Calculated properties

In experiments on Al2O3 (C2/m), a = 11.854, b = 2.904, c = 5.622 Å (neutron powder diffraction, on the paper's own axes). In experiments on unstrained Al2O3 (θ, C2/m), the density is 3.56 g/cm³ (293 K). DFT (r2SCAN) gives theta-aluminium oxide (space group C2/m) (under biaxial strain of -1% in the (001) plane) a lattice parameter a of 11.69 Å, a b of 2.880 Å, a unit-cell edge length c of 5.648 Å, a D_calc of 3.670 g/cm^3, an average distance from each atom to its closest neighbor of 1.779 Å and a smallest first-neighbour distance of aluminum of 1.747 Å. PET-OMAD-S (machine-learned potential) gives Pb2CaSbBr2Cl (space group P4/mmm) a C44 of 9.49 GPa, a Poisson's ratio (Voigt–Reuss–Hill average) of 0.317, a longitudinal sound speed in the polycrystalline material of 3.051 km s⁻¹, a polycrystalline transverse sound velocity of 1.581 km s⁻¹ and a Debye characteristic temperature from elastic data of 164.6 K. r2SCAN+SOC gives Pd5Hg (space group Cmmm) a formation enthalpy of -0.1 eV/atom. r2SCAN+D3(BJ) gives Ca2In2Se5 (space group P-3m1) a formation enthalpy of -1.4 eV/atom.